Computed values

According to r2SCAN, Y<sub>3</sub>PdAg<sub>2</sub> (No. 123) has a volume of 23.0 Å³/atom.

At the SevenNet-l3i5 (machine-learned potential) level, TiTaC<sub>2</sub> (No. 164) shows a volume of 10.7 Å³/atom.

At the PET-MAD-S 1.6 (machine-learned potential) level, Mg<sub>4</sub>CdGeS<sub>4</sub>Te<sub>2</sub> (No. 8) shows a volume of 21.4 Å³/atom.

According to PBEsol, Pt<sub>4</sub>NiPd<sub>5</sub>Cu<sub>2</sub> (No. 139) has a volume of 13.9 Å³/atom.

At the r2SCAN level, Co11Pb3Si2 (P4/mmm) (remark: doubtful) shows a volume of 13.1 Å³/atom.

At the PBEsol level, FeRh<sub>5</sub>Pt<sub>4</sub> (No. 123) (remark: not the ground state) shows a volume of 13.9 Å³/atom.

At the r2SCAN level, Ti2W (I4/mmm) shows a volume of 16.6 Å³/atom.

According to PBEsol, Fe (elemental iron) (No. 225) has a volume of 10.0 Å³/atom. In the lab, Fe (Fm-3m) shows a volume of 11.58 Å³/atom (diffraction).

At the PBEsol level, Cr2TaNbF12 (I4/mmm) shows a volume of 15.8 Å³/atom.

At the PBEsol level, Rh4CuNi3Al4 (Amm2) shows a volume of 14.9 Å³/atom.

At the MACE-MPA-0 (machine-learned potential) level, TiAuZn2 (P4/mmm) shows a volume of 16.0 Å³/atom.

At the r2SCAN level, Pd<sub>6</sub>Cu<sub>2</sub>Ge (No. 12) shows a volume of 14.2 Å³/atom.